BaB2C6 (space group Amm2); PW91 (remark: doubtful: it includes the strain energy of another functional's geometry); formation enthalpy: -0.27 eV/atom
YTaO4 (space group P2/c); LDA; average nearest-neighbor distance at the 7-coordinate Y site: 2.311 Å
titanium(III) oxide (space group R-3m); GW (G0W0 from PBE); calculated bandgap: 2.43 eV; vs experiment: Ti2O3 (corundum, R-3c): band gap = 0.2 eV (optical conductivity)
LiBiCl4, two-dimensional structure, strained +0.75% along both in-plane axes; PBE (remark: doubtful: the result may have an error that comes from the set-up or the analysis); longest Cl bond length in the first coordination shell: 2.789 Å
rock-salt tantalum carbide (space group Fm-3m), uniaxial strain ε = +2% along [111]; PBE; length of lattice vector a: 4.491 Å; density: 14.16 g/cm³; average nearest-neighbor distance: 2.245 Å; shortest bond length from Ta to its first coordination sphere: 2.245 Å; longest Ta bond length in the first coordination shell: 2.245 Å; average strain perpendicular to the loading direction: -0.552 %; vs experiment: unstrained TaC (B1 (NaCl), Fm-3m): a = 4.455 Å (MC_x); unstrained TaC (NaCl type, Fm-3m): density = 14.5 g/cm³ (X-ray density)
Ba2InVO6 (space group P4/mmm), in the Ba2InNbO6 lattice; LDA; electronic density of states near the Fermi level (within about 0.2 eV): 0.108 states/eV per atom
Ba3HfSn2O9 (space group Cmmm); PBE (remark: doubtful: it includes the strain energy of another functional's geometry); formation enthalpy: -2.55 eV/atom
In4P3As (space group Cm), ε_biax = +1.5% in the (001) plane; r2SCAN; directionally averaged hole effective mass (harmonic mean): 0.143 m_0; ΔE vs. the undeformed cell: 4.002 meV per atom; direction-averaged in-plane stress σip (positive for tension): 1.612 GPa
MnMoGe2 (space group P21), ε_biax = -2% in the (001) plane; MACE-MPA-0 (machine-learned potential); atomic volume: 14.5 Å^3/atom
Co3Ag (space group Pmmm), ε_biax = -1.5% in the (001) plane; r2SCAN; electronic density of states near the Fermi level (within about 0.2 eV): 0.948 states/eV per atom; average vF: 3.250 10⁵ m/s; spin polarization P close to the Fermi level: -71.84 %; largest on-site spin moment: 1.895 μB
Ge3Si3N8 (space group C2), -3% uniaxial deformation along [001], cell otherwise fixed; HSE06@PBE; calculated bandgap: 4.71 eV
Sn2Ge2Se3Te (space group Pm), uniaxial strain ε = -0.8% along [010]; rev-vdW-DF2; ΔE vs. the undeformed cell: 0.321 meV per atom; uniaxial stress (+ tensile, − compressive): -0.407 GPa
NaAgClBr (space group R3m), ε_biax = +1% in the (0001) plane; PBE; ΔE vs. the undeformed cell: 0.489 meV per atom; direction-averaged in-plane stress σip (positive for tension): 0.384 GPa
NbWSe4 (space group P-6m2), (0001) in-plane biaxial strain of -3.6%, no out-of-plane cell relaxation; PBE+D3(BJ); lowest zone-centre optic mode frequency (negative when imaginary): 31.50 cm^-1
copper(II) selenide (space group P4/nmm), ε_biax = +0.8% in the (001) plane; PBE+D3(BJ) (remark: without LO-TO splitting); top zone-centre optical mode: 240 cm^-1; vs experiment: unstrained CuSe (hexagonal CuSe, P63/mmc): highest zone-centre phonon = 262 cm⁻¹ (powder, micro-Raman spectroscopy)
PbGe3Si2N8 (space group Pm), -3.6% uniaxial strain along [010]; PBE; atomic volume: 12.5 Å^3/atom
RhCo4 (space group R-3m); WC; magnetic moment per atom: 1.43 μ_B/atom
Zn2HgSeTe2 (space group P3m1); PBEsol; formation enthalpy: -0.33 eV/atom
TaNb2CN2 (space group C2), ε_biax = +1.2% in the (100) plane; PBEsol; calculated bandgap: 0.00 eV
Zn5Sb (space group R32); PET-OMAD-S (machine-learned potential) (remark: without LO-TO splitting); top zone-centre optical mode: 210 cm^-1
Si2GeSn (space group P-4m2); LDA; atomic volume: 23.5 Å^3/atom
Gd5Zn2Sn (space group I4/mcm); PBE+U; largest on-site spin moment: 7.080 μB
In2GaAlN4 (space group Pm), +2% uniaxial deformation along [010], cell otherwise fixed; GFN1-xTB (tight binding); ΔE vs. the undeformed cell: 2.341 meV per atom; uniaxial stress (+ tensile, − compressive): 2.581 GPa
PbGeCTe, two-dimensional structure, strained +1% along both in-plane axes; SevenNet-0 (machine-learned potential); ΔE vs. the undeformed cell: 2.328 meV per atom; average in-plane stress σ2D (+ tensile, − compressive): 1.517 N/m